Simulation summary

TaMg2O4 in Immm, No. 71 | r2SCAN meta-GGA | average volume per atom 11 Å3/atom
TcW4 in I4/mmm, No. 139 | r2SCAN meta-GGA | net magnetization 0.0 μ_B/atom
Cu2Bi2Se5 in P-3m1, No. 164 | HSE06+D3 | average volume per atom 24 Å3/atom
Mn2Li2Na2P2S in I4mm, No. 107 | r2SCAN meta-GGA | maximum on-site magnetic moment 3.77 μB | saturation magnetization 0.00 T | magnetic energy difference ΔE = E_other − E_FM (lowest-energy other order) -556 meV per magnetic atom
TiGe3 in Cmcm, No. 63 | r2SCAN meta-GGA | average volume per atom 17 Å3/atom
FeNi in Pmma, (111) surface | r2SCAN meta-GGA | electron work function 4.7 eV
Ti2BaSe5 in P21/m, No. 11 | r2SCAN meta-GGA | ΔH_f -1.5 eV/atom
Nb5Fe3 in Im-3m | r2SCAN meta-GGA | bulk modulus B 159 GPa
Zn4Ba6N3 in P-3, No. 147, NM calculation | r2SCAN meta-GGA | ΔH_f -0.4 eV/atom
pyrite-type SiN2 | DD-RSH-CAM | theoretical E_g 7.3 eV
AlPO4 in Pnma, No. 62 | r2SCAN meta-GGA | electronic part of the relative permittivity at the r²SCAN level 2.72; vs measured: AlPO4 (P3221): electronic permittivity 2.35 (along c, optical value quoted from Weber's handbook)
WCu3As4 in Cmc21 | r2SCAN+rVV10 | theoretical E_g 0.0 eV
TiPbSr2O6 in P21/c, No. 14 | r2SCAN meta-GGA | ΔH_f -2.7 eV/atom
Ba3FeWN5 in C2/c | r2SCAN meta-GGA | density 6.47 g/cm^3 | energy above the convex hull of competing phases -28 meV per atom | cohesive energy E_c 5.24 eV/atom
Y2V3Ni in C2 | r2SCAN meta-GGA | average volume per atom 19 Å3/atom
Ru2Li2Ge2B in I4mm, No. 107 | r2SCAN meta-GGA | average volume per atom 16 Å3/atom
ordered Cs1.5Na0.5RuO4 in P-3m1, No. 164 | HSE06 hybrid DFT | theoretical E_g 2.6 eV
Sn2SrSb2 in R-3m, No. 166 | r2SCAN with spin-orbit coupling | E_inv (r2SCAN, negative for inverted bands) -0.14 eV
GaLa3P4 in P3m1, No. 156 | r2SCAN+rVV10 | ΔH_f -1.4 eV/atom
Cu5ThSb3 in P63/mmc, No. 194 | r2SCAN+rVV10 | ΔH_f -0.1 eV/atom
GeRuO3 in C2/c, No. 15 | r2SCAN meta-GGA | density 6.50 g/cm^3 | energy above the convex hull of competing phases 344 meV per atom | cohesive energy E_c 4.84 eV/atom | Fermi-level density of states 0.06 per eV per atom
WCrF7 in C2/c, No. 15 | r2SCAN+U+rVV10 | net magnetization 0.0 μ_B/atom
PtY2P2S in C2/m, No. 12 | r2SCAN+rVV10 | ΔH_f -1.5 eV/atom
Cu3PS4 in I-42m, No. 121, NM calculation | r2SCAN+rVV10 | density 4.28 g/cm^3 | cohesive energy E_c 3.90 eV/atom